Computed values

(H$_{3}$O)LiSO$_{4}$ [R3] by r²SCAN+rVV10 => mean atomic volume 10.3 A^3/atom
NHCl [P$\bar{1}$] by r²SCAN+rVV10 => mean atomic volume 16.4 A^3/atom
CsNbCl$_{3}$ [P6$_{3}$/mmc] by DFT (PBE) => mean atomic volume 31.9 A^3/atom
KNiCrF$_{6}$ [F$\bar{4}$3m] by DFT (PBE) => mean atomic volume 13.8 A^3/atom
Ni$_{2}$B$_{6}$O$_{11}$ [P3$_{1}$21] by r²SCAN+U => mean atomic volume 7.7 A^3/atom
K2GeF6 [P63mc] by HSEsol => mean atomic volume 14.5 A^3/atom [expt.: K2GeF6 (P-3m1): volume 14.13 Å³/atom (diffraction)]
RbCa$_{2}$BrF$_{4}$ [P4mm] by r²SCAN+rVV10 => mean atomic volume 18.6 A^3/atom
Cs2GeBr4 [I4/mmm] by HSEsol => mean atomic volume 37.6 A^3/atom
ZnN$_{2}$H$_{4}$Te [P2$_{1}$] by DFT (PBE) => mean atomic volume 14.1 A^3/atom [expt.: volume 13.15 Å³/atom (293 K, diffraction)]
CoNi3 [P63/mmc] by DFT (PBE) => mean atomic volume 10.9 A^3/atom
CrFe$_{2}$AlGe$_{2}$ [Cmmm] by r2SCAN meta-GGA => mean atomic volume 15.1 A^3/atom
LiGaS2 [Pna21] by HSE06 hybrid DFT => mean atomic volume 20.1 A^3/atom [expt.: volume 20.01 Å³/atom (diffraction)]
GdB$_{4}$ [P4/mbm] by DFT (PBE) => mean atomic volume 10.3 A^3/atom
Li$_{3}$Co$_{2}$(PO$_{4}$)(P$_{2}$O$_{7}$) [P1] by r²SCAN+U => mean atomic volume 12.1 A^3/atom
FeNi$_{2}$Pt [P4/mmm] by r²SCAN+rVV10 => mean atomic volume 12.1 A^3/atom
Na$_{2}$Ti(BO$_{3}$)$_{2}$ [R$\bar{3}$m] by r²SCAN+rVV10 => mean atomic volume 10.3 A^3/atom